{"compound": "orthorhombic Rb4GeP4Se12", "space_group": "Pca2_1", "method": "optB86b-vdW", "calculated bandgap energy [eV]": 1.20, "lab value": "Rb4GeP4Se12 (orthorhombic): band gap 2.0 eV"}
{"compound": "rhombohedral Cr2S3O12", "space_group": "R-3", "method": "revTPSS", "calculated bandgap energy [eV]": 2.28}
{"compound": "orthorhombic GaLiO2", "space_group": "Pna2_1", "system": "on the r2SCAN structure", "method": "HLE17", "calculated bandgap energy [eV]": 4.46, "lab value": "band gap 5.6 eV (powder, optical band gap)"}
{"compound": "orthorhombic CuRb2Cl4", "space_group": "Cmce", "method": "r2SCANh", "calculated bandgap energy [eV]": 2.06}
{"compound": "chalcopyrite GaCuTe2", "space_group": "I-42d", "system": "on the r2SCAN+rVV10 structure", "method": "HISS", "calculated bandgap energy [eV]": 1.77, "lab value": "band gap 1.23 eV (chalcopyrite)"}
{"compound": "LiNO3", "space_group": "R-3c", "method": "DFT-HSE06", "calculated bandgap energy [eV]": 5.24}
{"compound": "orthorhombic Ho2Ba3P4S16", "space_group": "Pbcn", "system": "on the r2SCAN structure", "method": "DD-r2SCANH", "remark": "4f levels left out", "calculated bandgap energy [eV]": 4.09}
{"compound": "vacancy-ordered double perovskite Rb2TeBr6", "space_group": "Fm-3m", "system": "on the r2SCAN+rVV10 structure", "method": "G₀W₀@PBE", "calculated bandgap energy [eV]": 3.13, "lab value": "optical gap 2.07 eV (powder, UV-visible absorption edge)"}
{"compound": "hexagonal CuH", "space_group": "P6_3mc", "method": "vdW-DF-cx", "calculated bandgap energy [eV]": 0.57}
{"compound": "Pb5(PO4)3Cl", "space_group": "P63/m", "method": "revPBE", "calculated bandgap energy [eV]": 3.52}
{"compound": "KYbSiS4", "space_group": "P21", "system": "on the r2SCAN structure", "method": "CAM-B3LYP", "calculated bandgap energy [eV]": 4.87, "lab value": "KYbSiS4 (monoclinic): band gap 2.34 eV (single crystal)"}
{"compound": "monoclinic Zn2MoO7Te", "space_group": "P2_1", "method": "PBE0", "calculated bandgap energy [eV]": 5.63}
{"compound": "Zn2MoO4(SeO3)", "space_group": "P21", "system": "on the r2SCAN structure", "method": "LC-ωPBE", "calculated bandgap energy [eV]": 10.78}
{"compound": "orthorhombic InI", "space_group": "Cmcm", "method": "optB88-vdW", "calculated bandgap energy [eV]": 1.38}
{"compound": "trigonal ZnMn2As2", "space_group": "P-3m1", "method": "B3LYP", "calculated bandgap energy [eV]": 1.49}
{"compound": "sphalerite-type CuF", "method": "HSEsol", "calculated bandgap energy [eV]": 0.28}